First-principles data

Sb substituting for Sn in La9AlSn2 [P4/mmm] (1 in 4) was studied in PBEsol, where its ΔE_sub equals -0.53 eV.
Within r²SCAN, a neutral Zr-on-In antisite (site 1 of 2) in Zr3In [P63/mmc] (32-atom cell, Zr-rich) is found to have a ΔE_f of 0.43 eV.
Within r2SCAN+SOC, francium cadmium phosphide (FrCdP) [P4/nmm] is found to have a CBM effective mass of 0.11 m_e.
the double perovskite Ca2FeMoO6(010) surface (11.0 Å film) was studied in r²SCAN, where its DOS within ~0.2 eV of E_F equals 0.207 states/eV per atom, its spin polarization near E_F equals -100 % and its highest spin moment of any atom equals 3.685 Bohr magnetons.
Fe6PtNi2 intermetallic [C2/m] was studied in PET-OMat-S (machine-learned potential), where its B_0 equals 160 GPa.
Within PBEsol+DMFT, cobalt nickel phosphide (Co16Ni2P9) [Cm] (middle pair) is found to have a max. long-lived d moment (PM state) of 0.556 Bohr magnetons and a largest instantaneous d-electron local moment of 1.494 Bohr magnetons.
Within r2SCAN+SOC, Ni at the Cu position in rhombohedral LaCuO3 (1 in 8) is found to have a DOS within ~0.4 eV of E_F of 0.231 states/eV per atom.
Within HSE06, a neutral Al-site vacancy in Ag5Al4 intermetallic [I4/mmm] (27-atom cell) is found to have a DOS within ~0.4 eV of E_F of 0.270 states/eV per atom.
The (10-10) surface of BaIrRh2In4 intermetallic [R-3m] (5.2 Å film) was studied in PBEsol, where its surface energy γ equals 1.06 J m-2.
Within LDA, a neutral Ti-site vacancy in hafnium titanium nitride (HfTi2N4) [Cmcm] (42-atom cell, from the pure elements) (remark: doubtful: it includes the strain energy of another functional's geometry) is found to have a ΔE_f of 9.94 eV.
Within r²SCAN, a neutral Pt-on-Si antisite defect (5-fold site) in strontium platinum silicide (Sr2Pt4Si3) [C2] (36-atom cell) is found to have an average outward breathing displacement of the defect's nearest neighbours of 0.162 Å and a maximum host-atom displacement Δr_max of 1.050 Å.
Within r2SCAN+SOC, Si at the Ge position (5-fold site) in nickel zirconium germanide (Ni2ZrGe2) [P4/nmm] (1 in 16) is found to have a DOS within ~0.4 eV of E_F of 0.498 states/eV per atom.
Within rVV10, Sb2SeTe2 [P-1] is found to have a computed energy gap of 0.00 eV. Measurements on Sb2SeTe2 (alloy, R-3m) find a band gap of 0.42 eV (98 K, FTIR).
Within HSE06, Te at the S position (site 3 of 3) in Cd5ZnS5Se [R3] (1 in 10) is found to have a computed max. energy gap near E_F of 1.761 eV and a computed highest occupied to lowest unoccupied eigenvalue gap of 1.761 eV.
Within r²SCAN, Sb at the Bi position in In2PBi [I-42d] (1 in 8) is found to have a ΔE_sub of -0.35 eV.
Co at the Fe position (site 1 of 5) in iron silicide (Fe11Si) [C2/m] (1 in 33) was studied in HSEsol, where its DOS within ~0.4 eV of E_F equals 0.387 states/eV per atom, its spin polarization near E_F equals -38.23 %, its total spin magnetic moment of the cell equals 91.04 Bohr magnetons and its highest spin moment of any atom equals 3.055 Bohr magnetons.
In4P3As [P3m1] was studied in PET-MAD-S 1.6 (machine-learned potential), where its formation energy from the elements equals -0.37 eV/atom.
A neutral La-on-Ga antisite defect (4-fold site) in lanthanum platinum gallium silicide (La2Pt4Ga3Si) [P-4m2] (30-atom cell) was studied in PBEsol, where its DOS within ~0.4 eV of E_F equals 0.573 states/eV per atom.
Within HLE17, Ac2MnO2Se2 [P-1] is found to have a highest spin moment of any atom of 4.539 Bohr magnetons.
Within rVV10, a sheet of NbSe2IBr [P-1] (4 layers) (remark: doubtful) is found to have a direction-averaged hole mass m_h (harmonic mean) of 2.043 m_e.
A neutral Au vacancy (next to 1 Au, 1 Cu and 6 Sn) in CoAu2CuSn4 [P3m1] (32-atom cell) was studied in LDA, where its DOS within ~0.4 eV of E_F equals 0.553 states/eV per atom.
A neutral Y vacancy (16-fold site) in YAgAl2 [C2/m] (36-atom cell) was studied in N12, where its DOS within ~0.4 eV of E_F equals 0.491 states/eV per atom.
A neutral P vacancy in Pa3P4 [I-43d] (28-atom cell, Pa-rich) was studied in r²SCAN, where its ΔE_f equals 0.81 eV.
A neutral Ru-site vacancy in a sheet of ruthenium sulfide (RuS) (36-atom cell, Ru-rich) was studied in r²SCAN, where its ΔE_f equals 0.79 eV.